Task: estimate the GGA-PBEsol result for the (101) surface of Rh-Pd-Zn compound RhPd4Zn5 in P4/mmm, no. 123 (8.9 Å thick film).
Answer: work function 4.4 eV

Q: What does rMS-RPBEl give for lithium incorporated on the silicon sublattice (Li_Si) in cobalt silicide (Co3Si) in P6_3/mmc, no. 194 (with 25% lithium)?
A: The near-Fermi-level density of states (DOS, window half-width ≈ 0.4 eV) is 0.826 states/eV per atom, the spin polarization around the Fermi energy is -57.79 %, the total spin moment m_s of the cell is 16.09 Bohr magnetons and the largest local magnetic moment (spin contribution) is 1.675 Bohr magnetons.

Task: estimate the r²SCAN+rVV10+SOC result for the Ag-Cu-In compound Ag2CuIn4 in C2/m, no. 12.
Answer: near-Fermi-level density of states (DOS, window half-width ≈ 0.2 eV) 0.361 states/eV per atom

Task: estimate the HISS result for the (001) surface of thallium cadmium bromide (TlCdBr3) in Pnma, no. 62 (7.6 Å thick film).
Answer: computed E_g^dir 4.685 eV

Q: What does HSE give for the (11-20) surface of strontium gold germanide (SrAu6Ge) in R-3m, no. 166 (17.1 Å thick film)?
A: The near-Fermi-level density of states (DOS, window half-width ≈ 0.2 eV) is 0.241 states/eV per atom.

Task: estimate the r²SCAN result for Mg4RbP2As in P4/mmm, no. 123.
Answer: a-axis lattice constant 4.390 Å and unit-cell parameter c 10.41 Å

Q: What does r²SCAN give for MnAgCuSiS4 in I-4, no. 82?
A: The longitudinal sound speed in the polycrystalline material is 5.117 km s⁻¹, the S-wave velocity of the polycrystalline material is 2.403 km s⁻¹ and the Debye characteristic temperature from elastic data is 297.7 K.

Q: What does SOGGA give for yttrium tantalum niobium oxide (Y5TaNbO12) in C2, no. 5 (remark: doubtful: it includes the strain energy of another functional's geometry)?
A: The formation energy per atom is -3.4 eV atom⁻¹.

Q: What does MS-B86bl give for Hg2Cd2SeTe3 in Pmm2, no. 25?
A: The computed electronic gap between occupied and empty levels is 0.017 eV.

Q: What does HSE give for U2PN2 in P-3m1, no. 164?
A: The near-Fermi-level density of states (DOS, window half-width ≈ 0.2 eV) is 0.260 states/eV per atom, the spin polarization around the Fermi energy is 99.80 % and the largest local magnetic moment (spin contribution) is 1.208 Bohr magnetons.
In the lab, it shows an ordered moment of 1.7 μB (for U, 4 K, neutron diffraction).

Q: What does r²SCAN+D3(BJ) give for chlorine incorporated on the selenium sublattice (Cl_Se) in MoSSe in Pnnm, no. 58 (substituted fraction x = 1/8) (remark: doubtful: a missing or small moment may come from starting with too little spin, or none)?
A: The computed largest E_g near the Fermi energy is 0.666 eV.
Experiment gives MoSSe (P3m1) a band gap of 1.96 eV (film, 1 layer, 13 K, scanning tunnelling spectroscopy).

Task: estimate the GGA-PBEsol result for the (11-20) surface of gold indium antimonide (Au5In2Sb2) in P-3m1, no. 164 (8.2 Å thick film).
Answer: surface energy 0.6 J/m^2

Task: estimate the LDA result for a neutral magnesium interstitial (Mg_i) in strontium magnesium iridium antimonide (Sr2MgIr4Sb3) in P-4m2, no. 115 (supercell size: 30 atoms, reference: pure elements) (remark: doubtful: it includes the strain energy of another functional's geometry).
Answer: defect formation energy 1.8 eV

Task: estimate the MACE-MPA-0 (machine-learned potential) result for a neutral platinum monovacancy (V_Pt) (next to 2 Pt and 8 Ti) in Ti-Pt compound Ti3Pt5 in P4/mmm, no. 123 (32-atom host supercell, Pt-rich regime).
Answer: defect formation energy 2.5 eV

Q: What does MACE-MPA-0 (machine-learned potential) give for the (001) surface of clinopyroxene FeCaGe2O6 (5.2 Å thick film)?
A: The surface energy is 0.8 J/m^2.

Task: estimate the r²SCAN result for Ni2YGeP in I4mm, no. 107.
Answer: near-Fermi-level density of states (DOS, window half-width ≈ 0.4 eV) 0.493 states/eV per atom